Calculated properties

monoclinic hafnium zirconate (No. 14) by DFT-PBEsol → total energy with respect to the R-3m structure 6.41 meV/atom
trigonal CaPb2PSb (No. 156), on the lattice of CaCd2PSb by r2SCAN+rVV10 → electronic density of states near the Fermi level (within about 0.2 eV) 0.305 states/eV per atom
tetragonal Li2SnWO6 (No. 83), at 10 GPa by LAK (remark: doubtful) → hole effective mass mh* harmonically averaged over directions 2.551 m_e
α-cristobalite silicon(IV) oxide (No. 92) by PBE+D3(BJ) → formation energy -2.67 eV per atom [measured: formation enthalpy = -3.138 eV/atom (298 K)]
orthorhombic SrSi6N8 (No. 44), -4.5% uniaxial strain along [001] by HSE06@PBE → theoretical Eg 4.77 eV [measured: unstrained SrSi6N8 (Imm2): band gap = 3.6 eV (powder, diffuse reflectance edge)]
trigonal Li3LaBi2 (No. 164), +1% biaxial strain in the (0001) plane by DFT-PBEsol → lowest optical phonon frequency at Γ (imaginary shown as negative) 63.41 cm-1
triclinic CoFe2VO6 (No. 2) by PBE+U → maximum local spin moment 4.240 Bohr magnetons
tetragonal EuZn2Ge2 (No. 139), at 0.5 GPa by DFT-PBE (remark: doubtful) → electronic density of states near the Fermi level (within about 0.2 eV) 0.531 states/eV per atom, spin polarization around the Fermi energy 31.90 %
Bi4S3Te3 (Cm), +2.4% biaxial strain in the (100) plane, other dimensions held by DFT (LDA) → average electron effective mass 0.32 m_e
orthorhombic SnGeSi2O8 (No. 47), +1.6% uniaxial strain along [010] by rSCAN → hole effective mass mh* harmonically averaged over directions 1.463 m_e, strain energy per atom 3.417 meV/atom, applied uniaxial stress (σ > 0 for tension) 7.738 GPa
rhombohedral Na2TaNbO6 (No. 146) by MACE-MPA-0 (machine-learned potential) → Hill-averaged shear modulus GH 57.64 GPa, modulus of elasticity (Hill average) 147.3 GPa, C11 208.4 GPa, C12 68.79 GPa, C13 64.16 GPa, C33 186.7 GPa
tetragonal MnNiAg2 (No. 123) by DFT (LDA) → lowest optical phonon frequency at Γ (imaginary shown as negative) 124.8 cm-1